DFT results

When Cu₃In (Pm3̄m, cubic) is calculated with r2SCAN, the crystal density is 9.175 g/cm3, the average nearest-neighbour interatomic distance is 2.694 Å, the a-axis lattice constant is 3.809 Å and the mean distance d_avg of the 12 nearest atoms from the Cu site is 2.694 Å.
When CsTlCuAgBr3Cl (P1) is calculated with r2SCAN+SOC, the hole conductivity effective mass (directional harmonic mean) is 1.695 mₑ and the formation energy referenced to the P1 phases of CsTlCu₂Br₃Cl and CsTlAg₂Br₃Cl is -5.636 meV per atom.
We ran HSE06 on Zr₂PtPd (Amm2, orthorhombic) and found that its softest optical mode frequency at q = 0 (negative if unstable) is 100.4 cm^-1.
When ordered ScTe₀.₅S₀.₅ (P6₃/mmc, hexagonal) is calculated with r2SCAN, the formation enthalpy is -1.79 eV atom⁻¹.
When NaLiPbGeS₄ (I4̄, tetragonal) is calculated with PBEsol (remark: doubtful: the cell and its end members may not have kept one structure), the formation energy referenced to the I4̄2m phases of Li₂PbGeS₄ and Na₂PbGeS₄ is -1.773 meV per atom.
When ordered Ta₀.₇₅Nb₀.₂₅Pd (I4/mmm, tetragonal) is calculated with r2SCAN+D3(BJ)-ATM+SOC, the DOS within ~0.4 eV of EF is 0.684 states/eV per atom and the formation energy referenced to the P4/mmm phases of NbPd and TaPd is -1.662 meV per atom.
We ran PBEsol on Ti6Nb2VZn3 (Cmmm) (+2.4% biaxial strain in the (001) plane) and found that its cell volume per atom is 15.9 Å3/atom.
When rutile GeO2 (P42/mnm) (+3% shear strain between [001] and [110]) is calculated with LDA, the calculated Eg (direct) is 1.694 eV. Experimentally, unstrained GeO2 (rutile, P42/mnm) has a band gap of 4.68 eV.
When Zr₂CuAl (I4/mmm, tetragonal) is calculated with PBEsol, the softest optical mode frequency at q = 0 (negative if unstable) is 101.0 cm^-1.
We ran AFQMC on GaSi3C3N (Pm) and found that its atomisation energy per atom is 6.033 eV atom⁻¹.
We ran PBEsol on AgGaTe₂ (silver gallium ditelluride) (R3̄m, rhombohedral) (on the lattice of InGaTe2) and found that its DOS within ~0.2 eV of EF is 0.653 states/eV per atom, its ⟨vF⟩ is 6.192 10⁵ m/s, its isotropically averaged Drude plasma energy is 5.398 eV, its in-plane Drude plasma frequency is 5.499 eV, its Drude plasma energy ħω_p along the c axis is 5.190 eV and its direction-averaged ρλ is 11.86 10⁻¹⁶ Ω m².
We ran r2SCAN on Rh₃Zn (P6₃/mmc, hexagonal) (on the lattice of Cu3Zn) and found that its DOS within ~0.2 eV of EF is 0.948 states/eV per atom.
When ordered AlP₀.₈As₀.₂ (I4̄, tetragonal) is calculated with PBEsol, the elastic constant C13 is 63.87 GPa, the elastic constant C33 is 123.8 GPa, the elastic constant C44 is 57.79 GPa, the isotropic Poisson ratio (VRH) is 0.275, the estimated Vickers hardness (empirical correlation) is 6.705 GPa and the polycrystalline P-wave velocity is 7.347 km s⁻¹.
We ran PBEsol on MoO₃ (molybdic anhydride) (Cc, monoclinic) (remark: without LO-TO splitting) and found that its ω_max(Γ) is 1016 cm^-1. In the lab, MoO3 (alpha, orthorhombic layered, Pnma) shows a highest zone-centre phonon of 992 cm⁻¹ (300 K, micro-Raman).
We ran TM on Al₆PAs₃Sb₂ (P4̄m2, tetragonal) and found that its formation enthalpy is -0.26 eV atom⁻¹.
We ran WC on TiNbZn2 (P4/mmm) (+1% uniaxial strain along [100]) and found that its calculated bandgap is 0.00 eV.
When TaNiCu₄ (F4̄3m, cubic) is calculated with r2SCAN (remark: without LO-TO splitting), the ω_max(Γ) is 413 cm^-1.
We ran PBEsol on ZrRuRhGa (F4̄3m, cubic) and found that its cell volume per atom is 15.1 Å3/atom.
When Y₂CuSn (P4/mmm, tetragonal) (on the lattice of Y2AgSn) is calculated with r2SCAN (remark: without LO-TO splitting), the ω_max(Γ) is 181 cm^-1.
We ran HSE06 on ScB₃N₄ (P4̄m2, tetragonal) and found that its softest optical mode frequency at q = 0 (negative if unstable) is 49.75 cm^-1.
When Y₂In₂GaN₅ (R3̄m, rhombohedral) (-1.5% biaxial strain in the (10-10) plane) is calculated with PBEsol, the softest optical mode frequency at q = 0 (negative if unstable) is 50.43 cm^-1.
We ran PBEsol on CaCP₂ (R3̄m, rhombohedral) and found that its cell volume per atom is 26.3 Å3/atom.
We ran r2SCAN on ScZr₂Zn (I4̄m2, tetragonal) and found that its softest optical mode frequency at q = 0 (negative if unstable) is -54.03 cm^-1.
We ran PBEsol on Li6OTe2 (P-3m1) and found that its formation enthalpy is -1.28 eV atom⁻¹.